Calculations on RhPtAl2(110) (P4/mmm) (4.4 Å thick film) with DFT-LDA yield a computed electronic band gap of 0.0 eV.
With PBE0, we obtain for a sheet of Cu2WP2Cl2 (Fmm2) (thickness of 4 layers) (remark: doubtful: the step to a band edge, which was taken from another method's bands, may not hold here) a computed electronic band gap of 0.0 eV.
Calculations on KAg3Se2 (C2/m) with PBE+D3(BJ) yield a computed electronic band gap of 0.0 eV. Experiment gives it a band gap of 1.0 eV (powder, UV-vis spectroscopy).
Calculations on a (010) film of ordered Cs0.5Rb0.5AuSe (~11 Å thick, indexed on the ordered crystal's axes, outermost Rb replaced by K) with HSE06@PBE yield a computed electronic band gap of 2.4 eV.
Calculations on Ga6Te4SeS (Cm) with DFT-LDA yield a computed electronic band gap of 0.9 eV.
With r2SCAN meta-GGA, we obtain for Fe2Ni3 (Immm) a computed electronic band gap of 0.0 eV.
With DFT (PBE), we obtain for hexagonal MoP(11-20) (4.8 Å thick film) a computed electronic band gap of 0.0 eV. Experiment gives bulk MoP (P-6m2) a band gap of 0 eV (a metal, no gap).
Calculations on Cs2AlGaS4 (C2) with GW (G0W0 from PBE) yield a computed electronic band gap of 5.0 eV.
Calculations on HgIn(11-20) (R-3m) (7.4 Å thick film) with DFT (PBE) yield a computed electronic band gap of 0.0 eV. When bulk HgIn (R-3m) is measured, the band gap is 0 eV (a metal, no gap).
Calculations on cubic InP(110) (F-43m) (10.5 Å thick film) with HSE06@PBE yield a computed electronic band gap of 1.7 eV. As measured, bulk InP (cubic (-43m), F-43m) has a band gap of 1.35 eV.
Calculations on Ca6SiCO2 (Fm-3m) with DFT-LDA yield a computed electronic band gap of 0.0 eV.
With WC, we obtain for the (110) surface plane of osbornite (TiN) (9.0 Å thick film) a computed electronic band gap of 0.0 eV. Experimentally, bulk TiN (rock-salt (B1), Fm-3m) has a band gap of 0 eV (a metal, no gap).